DFT-r2SCAN predicts that the barium manganese ruthenium arsenide BaMnRuAs2 in P4/nmm, no. 129 has a maximum local magnetic moment of 3.93 μ_B, a saturation magnetic polarisation Js of 0.00 T, a Fermi-level spin polarization magnitude of 0.0 % and a ferromagnetic stabilization energy relative to the lowest competing magnetic order of -416.5 meV per magnetic atom. DFT-r2SCAN gives the sodium manganese sulfide Na2Mn3S4 in I-42m, no. 121 (remark: the magnetic order is undecided) a maximum local magnetic moment of 4.14 μ_B, a saturation magnetic polarisation Js of 0.27 T and a ferromagnetic stabilization energy relative to the lowest competing magnetic order of -331 meV per magnetic atom. DFT-PBE gives CoNiAl2 in Fm-3m a maximum local magnetic moment of 0.59 μ_B, a saturation magnetic polarisation Js of 0.19 T, a Fermi-level spin polarization magnitude of 27 % and a ferromagnetic stabilization energy relative to the lowest competing magnetic order of 12 meV per magnetic atom. DFT-r2SCAN gives Fe4BeB in P4/nbm a maximum local magnetic moment of 2.61 μ_B, a saturation magnetic polarisation Js of 1.97 T, a Fermi-level spin polarization magnitude of 38 % and a ferromagnetic stabilization energy relative to the lowest competing magnetic order of 165 meV per magnetic atom. DFT-r2SCAN gives intermetallic LaMn2Ni3 in P6/mmm, no. 191 (remark: the magnetic order is undecided) a maximum local magnetic moment of 3.68 μ_B, a saturation magnetic polarisation Js of 1.06 T, a Fermi-level spin polarization magnitude of 34 % and a ferromagnetic stabilization energy relative to the lowest competing magnetic order of 2 meV per magnetic atom. DFT-r2SCAN predicts that the copper chromium vanadium sulfide CuCr4VS8 in P3m1, no. 156 has a maximum local magnetic moment of 2.71 μ_B, a saturation magnetic polarisation Js of 0.00 T and a ferromagnetic stabilization energy relative to the lowest competing magnetic order of -4.1 meV per magnetic atom. DFT-r2SCAN gives SrLaMgReO6 in P2_1, no. 4 (remark: the magnetic order is undecided) a maximum local magnetic moment of 0.86 μ_B, a saturation magnetic polarisation Js of 0.19 T, a Fermi-level spin polarization magnitude of 100 % and a ferromagnetic stabilization energy relative to the lowest competing magnetic order of 2 meV per magnetic atom. DFT-r2SCAN gives LiCo4Se4 in Pmm2 a maximum local magnetic moment of 2.10 μ_B, a saturation magnetic polarisation Js of 0.00 T, a Fermi-level spin polarization magnitude of 0.0 % and a ferromagnetic stabilization energy relative to the lowest competing magnetic order of -19 meV per magnetic atom. r2SCAN+U gives the lutetium iron hafnium oxide LuFe2HfO6 in P2_1/m, no. 11 a maximum local magnetic moment of 3.94 μ_B, a saturation magnetic polarisation Js of 0.00 T and a ferromagnetic stabilization energy relative to the lowest competing magnetic order of -35 meV per magnetic atom. When UCuP2 (I4/mmm) is measured, the net moment is 0.245 μB/atom (by magnetic measurements, on a single crystal). DFT-PBE predicts that UCuP2 in I4/mmm has a maximum local magnetic moment of 1.61 μ_B, a saturation magnetic polarisation Js of 0.33 T, a Fermi-level spin polarization magnitude of 74 % and a ferromagnetic stabilization energy relative to the lowest competing magnetic order of 18 meV per magnetic atom. r2SCAN+rVV10 gives Mn(OH)4 in Pc a maximum local magnetic moment of 2.41 μ_B, a saturation magnetic polarisation Js of 0.00 T and a ferromagnetic stabilization energy relative to the lowest competing magnetic order of -11 meV per magnetic atom. r2SCAN+rVV10 gives Ag2TcBr6 in R-3 a maximum local magnetic moment of 2.12 μ_B, a saturation magnetic polarisation Js of 0.00 T and a ferromagnetic stabilization energy relative to the lowest competing magnetic order of -19 meV per magnetic atom.